Computed values

Compound; Space group; System; Theory; Calculated band gap [eV]; experiment
InGaPSb; Pm; -; PBE+D4; 0.00; -
w-AlN; -; -1.5% biaxial strain parallel to (0001); LAK; 5.69; unstrained AlN (P63mc): band gap = 6.28 eV
Mn2STe; Pm; uniaxial strain ∥ [100]: -0.75%; r2SCAN+rVV10; 0.52; -
CsCu2Br3; Cmcm; -; PBEsol; 1.73; optical gap = 3.89 eV (powder, photoluminescence excitation peak at room temperature)
Ca2HfSnO6; I4/m; cell parameters taken from Sr2HfSnO6; PBE; 3.47; -
Sc2TaNbO8; P2; +6.75% shear strain between [010] and [100]; PBE; 3.73; -
fluorite MgF2; Fm-3m; under uniaxial strain of -3% in the [110] direction, other dimensions fixed; vdW-DF-cx; 6.40; unstrained MgF2 (P42/mnm): band gap = 12.2 eV
Mg2ZnO3; Pmmm; under an applied pressure of 4.5 GPa; PBE+D3(BJ); 2.59; -
KNbCl6; F-43m; +0.8% biaxial strain parallel to (001); HSE06; 3.03; -
InGa3P2Sb2; R3m; -; rev-vdW-DF2; 0.00; -
MgCd2SeTe2; Cm; uniaxial strain ∥ [010]: -1.5%; HSE06@PBE; 1.78; -
HfS2; Pa-3; -; mBJ; 1.17; HfS2 (P-3m1): band gap = 2.02 eV (300 K, transmittance and thermoreflectance)
HfMn3Fe3SiGe5; P2; +0.8% biaxial strain parallel to (100); PBEsol; 0.00; -
Ru2Cl3I3; Amm2; -; PBE; 0.00; -
RuFe2Pt; P4/mmm; -; r2SCAN; 0.00; -
marcasite-type RuAs2; Pnnm; -; GW (G0W0@LDA); 0.74; optical gap = 0.8 eV (300 K, direct, approximate)
Ga3PAs2; P3m1; -; LDA; 0.88; -
YScMn2O6; P-3m1; -; r2SCAN; 0.00; -
Pb2ZrHfO6; R3m; -; LAK; 3.66; -
Cu6SnSi; Pmm2; +2.4% uniaxial strain along [010], other dimensions held; PBEsol; 0.00; -
HfO2; P4_2/mnm; cell parameters taken from TiO2; GW (G0W0@PBE); 6.02; unstrained HfO2 (phase not stated): band gap = 5.68 eV
wurtzite AlAs; P63mc; -; GW (G0W0@LDA); 2.18; AlAs (zincblende, F-43m): band gap = 2.13 eV (300 K, indirect)
wurtzite SiC; -; +1% biaxial strain parallel to (0001); r2SCAN; 2.79; unstrained SiC (2H, P63mc): band gap = 3.2 eV
Ag4SbAs; P4mm; uniaxial strain ∥ [100]: +3%; r2SCAN; 0.00; -
PbMg2Se3; P-3m1; -; r2SCAN; 1.43; -
Rb2Mg2SbBi; P4mm; under uniaxial strain of +2% in the [001] direction, other dimensions fixed; GW (G0W0@PBE); 0.85; -
W2V2SeTe7; P3m1; cell parameters taken from W2Mo2SeTe7; PBEsol; 0.00; -
GaAlAsSb; R3m; under biaxial strain of +2% in the (10-10) plane, other dimensions fixed; HSE06@PBE; 0.73; -
Cu2O; Pn-3m; -; HSE06; 2.10; band gap = 2.1 eV (direct)
Cu2InGaO4; P-3m1; +1.12% shear deformation between [1-100] and [0001]; GW (G0W0@PBE); 1.62; -
InAlN2; P3m1; -; GW (G0W0@PBE); 1.52; Al0.5In0.5N (alloy, wurtzite, P63mc): optical gap = 2.56 eV (film, sputtered on sapphire, degenerate n-type 10^20-10^21 cm-3, Burstein-Moss shifted)
Ba2ZrPbO6; P4/mmm; +3% uniaxial strain along [001], other dimensions held; PBEsol; 0.15; -